Calculations on NiGaCrO4 in P4122 with r2SCAN+U (remark: without scattering by spins) yield an a-axis lattice thermal conductivity κ_lat at 300 K (r2SCAN+U, phonon BTE) of 47.05 W/(m K), a r2SCAN+U phonon thermal conductivity in the b direction at 300 K from the Boltzmann transport equation of 47.05 W/(m K), a r²SCAN+U Boltzmann transport lattice thermal conductivity κ_lat along [001] at 300 K of 46.37 W/(m K), a largest principal value of the r2SCAN+U BTE lattice thermal conductivity tensor at 300 K of 47.05 W/(m K) and a directionally averaged isotopically pure lattice thermal conductivity κ_lat at 300 K from the Boltzmann transport equation with r²SCAN+U of 47.79 W/(m K). With DFT-HSE06, we obtain for Sr5Nb5O17 in Pnnm a ρ of 5.27 g/cm³ and an energy above the convex hull of competing phases of 5 meV/atom. Calculations on In3Te2 in R-3m with linear response in r2SCAN yield an electron-phonon mass enhancement parameter λ at the r2SCAN level of 0.49. Calculations on the (11-20) surface of YBi3O6 in R-3 with DFT-r2SCAN yield a VBM depth below vacuum of 4.98 eV. With r2SCANh, we obtain for CaV2O6 in C2/m a magnetic moment of 0.00 μB per atom. With r2SCAN, from the optical spectrum, we obtain for Fe4Co5 in I4/mmm an ωp,intra of 6.96 eV. Calculations on NaAu2Ga in Pnma with DFT-r2SCAN yield a magnetic moment of 0.00 μB per atom. With r2SCAN with the coupling to phonons, we obtain for Ti2NbC in C2/m an electronic heat capacity coefficient calculated with r2SCAN, after any correction for spin-orbit interaction of 12.40 mJ/(mol K²). Calculations on Cs2AuHg in Amm2 with DFT-r2SCAN yield a V/N of 44.6 Å3/atom. Calculations on the (001) CuIn2AsTe2 surface in I-4m2 with DFT-r2SCAN yield a VBM depth below vacuum of 4.88 eV. With strained cells' stresses (r2SCAN+rVV10), we obtain for NaPt2Se3 in P63mc a longitudinal elastic modulus (AMSET input) of 68 GPa. Calculations on Dy6Ni2Pb in Immm with r2SCAN, for the best-conducting or the mean polarisation (remark: above a zero of ε1 at 0.25 eV that is too damped to count) yield a lowest plasmon energy ħω_p (highest-conductivity or averaged polarization) of 13.27 eV. With DFT-r2SCAN, we obtain for Li2PbGeS4 in I-42m a formation energy of -0.95 eV per atom. With DFT-r2SCAN, we obtain for CaGa9ZrO15(BO3) in P63/m a magnetic moment of 0.00 μB per atom. With DFT-r2SCAN, we obtain for CaPt4In6 in I-42m a V/N of 22.2 Å3/atom. Calculations on FeCo5 in P-3m1 with DFT-r2SCAN yield a ρ of 8.73 g/cm³, an energy above the convex hull of competing phases of 9 meV/atom, a cohesive energy of 4.78 eV per atom and an electronic DOS g(EF) of 0.77 per eV per atom. Calculations on Ti2Cu in I4/mmm with DFT-r2SCAN yield a modulus of rigidity of 60.5 GPa and a Young's modulus of 158 GPa. With DFT-r2SCAN, we obtain for the (100) L10 FePt surface in P4/mmm a surface energy σ of 2.26 J/m2. Calculations on Ca2MoO4 in Pbca with DFT-HSE06 yield a calculated band-gap energy of 1.73 eV. With DFT-HSE06, we obtain for BiInS2 in Pmc21 a calculated band-gap energy of 0.54 eV. Calculations on OsSn in P213 with DFT-r2SCAN yield a formation energy of 0.46 eV per atom. With r2SCAN, harmonic, we obtain for defect chalcopyrite CdGa2S4 in I-4 (element: Cd) a frequency of the lowest-lying optic mode at the Brillouin-zone centre (r²SCAN, imaginary taken as negative) of 83 1/cm, a highest q = 0 phonon frequency from the analytic part of the r2SCAN dynamical matrix of 363 1/cm, a r2SCAN minimum phonon frequency ω_min over cell-doubling modes (< 0 if imaginary) of 44 1/cm, a r2SCAN imaginary soft-mode frequency (most negative value, 0 if none) of 0 1/cm, a r²SCAN maximum phonon frequency ω_max of 389 1/cm and an average phonon frequency (r2SCAN) of 216 1/cm. In experiments on it, the highest zone-centre phonon is 363 cm⁻¹ (single crystal, room-temperature Raman). With Boltzmann equation in r2SCAN, we obtain for SrCa2O3 in P-3m1 a coherence fraction κC/(κP + κC) at 300 K from r2SCAN BTE calculations of 2.78 %, a r2SCAN Boltzmann-transport lattice thermal conductivity anisotropy (highest/lowest direction) at 300 K of 1.15, a smallest eigenvalue of the κL tensor at 300 K (r2SCAN-BTE) of 8.26 W/(m K), a mean fractional phonon linewidth at T = 300 K from r²SCAN Boltzmann transport calculations of 2.13 % and an average lattice thermal conductivity at 300 K (r2SCAN) of 9.09 W/(m K). With PBEsol, with HSE06's band energies, we obtain for KMgP in P4/nmm an acoustic-phonon resistivity share ρac/ρ for electrons (nearest 5%) of 0.00 %, an electron momentum relaxation time of 28 fs, an electron mobility along the highest-mobility axis (full matrix elements) of 230 cm2/V·s, an abs(S) at ne = 10¹⁸ cm⁻³ (same model) of 270 μV K⁻¹, a HSE06 electron DOS effective mass of 0.23 m0 and a basal-plane electron mobility (tetragonal, trigonal or hexagonal crystal) of 230 cm2/V·s. With DFT-r2SCAN, we obtain for TiVTc2 in Fm-3m an intrinsic (phonon-limited) resistivity along the easy transport direction at 300 K of 9.04 uOhm cm. Calculations on the (010) Cd3TeSe2 surface in Fdd2 with r2SCAN+rVV10 yield a surface energy σ of 0.41 J/m2. With perturbation theory (r2SCAN), we obtain for ternary skutterudite Ge3Ir2Se3 in R-3 an electronic dielectric constant supplied to AMSET of 13.7. With AMSET without the carriers' screening of phonons (r2SCAN's bands fitted to HSE06's, with spin-orbit coupling), we obtain for LaAgOSe in P4/nmm an AMSET hole drift mobility at T = 900 K of 3 cm2/V·s, an AMSET-calculated p-type power factor maximized over carrier concentration at 900 K of 4.1 μW/(cm K²), a p-type Seebeck coefficient S (10¹⁹ cm⁻³, 900 K, AMSET) of 443 μV K⁻¹, a figure of merit zT at 900 K and optimal hole doping, using an assumed value of κl of 0.28, a hole mobility μh at 900 K along the second-highest-mobility axis (AMSET) of 4 cm2/V·s and an intrinsic hole–polar-phonon scattering rate at 900 K of 555.6 per ps. Calculations on TmOF in P21/c with DFT-r2SCAN (remark: 4f levels left out) yield a calculated band-gap energy of 5.57 eV. Calculations on cristobalite-type BAsO4 with DFT-HSE06 yield a calculated direct band gap of 7.24 eV and a calculated E_gap with SO coupling of 6.85 eV. With DFT-r2SCAN, we obtain for the (10-11) surface of MgZrN2 in P3m1 (remark: may be polar) a surface energy σ of 1.60 J/m2. Calculations on AgCd5 in Cm with anisotropic Eliashberg theory in r2SCAN yield an anisotropic Eliashberg Tc with the r2SCAN functional (incl. SOC correction, if any) of 0.0 K.